Calculated properties

Within r2SCAN+D3(BJ), CaSc2ZrO6 (calcium scandium zirconium oxide) in #146 (at 2.5 GPa) is found to have a cell volume per atom of 12 Å³/atom.
CMgN2 in #166 was studied in LDA, where its cell volume per atom equals 10 Å³/atom.
Within r2SCAN, Si4CGe3 in P-4m2 is found to have a cell volume per atom of 18 Å³/atom.
Within optB86b-vdW, TiAl5 intermetallic in #12 is found to have a cell volume per atom of 16 Å³/atom.
Ag2GeS4Zn in #121 was studied in PET-OMat-S (machine-learned potential), where its cell volume per atom equals 22 Å³/atom.
AuTaF6 (gold tantalum fluoride) in #132 was studied in mBEEF, where its cell volume per atom equals 16 Å³/atom.
Mo3AlGa2Sb3 (molybdenum aluminum gallium antimonide) in #42 was studied in MACE-MPA-0 (machine-learned potential), where its cell volume per atom equals 17 Å³/atom.
Within PBEsol, CsHRb2Te in #123 is found to have a cell volume per atom of 36 Å³/atom.
AsIn2P in #160 was studied in PET-OMat-S (machine-learned potential), where its cell volume per atom equals 28 Å³/atom.
Within r2SCAN, K2LiGaF6 (potassium lithium gallium fluoride) in #225 is found to have a cell volume per atom of 12 Å³/atom.
MgS in P42/mnm was studied in r2SCAN, where its cell volume per atom equals 24 Å³/atom. In the lab, MgS (Fm-3m) shows a volume of 17.61 Å³/atom (diffraction).
RbScTe2 (rubidium scandium telluride) in #166 was studied in PBEsol, where its cell volume per atom equals 33 Å³/atom.
Within PBEsol, YZr5Al4 intermetallic in #123 is found to have a cell volume per atom of 20 Å³/atom.
Hf6ZrTiRh4 in I4mm was studied in mBEEF, where its cell volume per atom equals 18 Å³/atom.
Within HSE06, Si2Se3S in Fmm2 is found to have a cell volume per atom of 21 Å³/atom.
Within r2SCAN+D3(BJ), F6O2PSb in #2 is found to have a cell volume per atom of 14 Å³/atom.
Within HISS, Al3BN2Sb2 in #156 is found to have a cell volume per atom of 16 Å³/atom.
Within EAM (force field), gamma-AlTi is found to have a cell volume per atom of 17 Å³/atom.
AlAuO8Se2 in #12 was studied in rMS-RPBEl, where its cell volume per atom equals 17 Å³/atom.
Within SevenNet-l3i5 (machine-learned potential), AsTaO4 in Cm is found to have a cell volume per atom of 14 Å³/atom.
HgS3TeZn3 in #160 (+0.8% uniaxial strain along [1-100]) was studied in r2SCAN, where its cell volume per atom equals 23 Å³/atom.
Within PBEsol, Cd3MgSeTe3 in #160 is found to have a cell volume per atom of 32 Å³/atom.
Within LDA, PbTiS3 (lead titanium sulfide) in #99 (remark: doubtful: it relaxed to a cell whose proportions differ from the given one's by over 8%) is found to have a cell volume per atom of 22 Å³/atom.
Within PBEsol, Rb2SnZn2Te4 (rubidium tin zinc telluride) in #12 is found to have a cell volume per atom of 33 Å³/atom.
PtAgCu6 in P4/mmm was studied in r2SCAN, where its cell volume per atom equals 13 Å³/atom.
RaNiBr6 (radium nickel bromide) in #166 was studied in PBEsol, where its cell volume per atom equals 28 Å³/atom.
LiAuF4 (lithium gold fluoride) in #140 was studied in LDA, where its cell volume per atom equals 11 Å³/atom. Experiment gives LiAuF4 (C2/c) a volume of 12.22 Å³/atom (diffraction).
AlB2-type B2Ti was studied in r2SCAN+SOC, where its cell volume per atom equals 9 Å³/atom. Experimentally, B2Ti (P6/mmm) has a volume of 8.55 Å³/atom (diffraction).
GePb2Si2C4Sn in P1 (-1% uniaxial strain along [001]) was studied in PBEsol, where its cell volume per atom equals 16 Å³/atom.
Within PET-OMat-S (machine-learned potential), VWAuPt intermetallic in #47 is found to have a cell volume per atom of 15 Å³/atom.
Within r2SCAN, ClLuO4Sb2 in #123 (+1.6% biaxial strain in the (100) plane) is found to have a cell volume per atom of 16 Å³/atom.
Within PET-OMAD-S (machine-learned potential), C4CaMg3N8 in #166 is found to have a cell volume per atom of 12 Å³/atom.